rock-salt GaN (space group No. 225), +2% [001] uniaxial strain, lateral dimensions fixed
functional: r²SCAN0
calculated energy band gap: 2.71 eV
observed: unstrained GaN (hexagonal, P63mc): band gap 3.45 eV

CdZnSSe (space group No. 115), fixed MgZnSSe cell
functional: RS-DDH+SOC
calculated minimum direct energy gap: 2.287 eV
observed: Cd0.5Zn0.5S0.5Se0.5 (wurtzite, P63mc): band gap 2.43 eV (film, 300 K, optical transmission)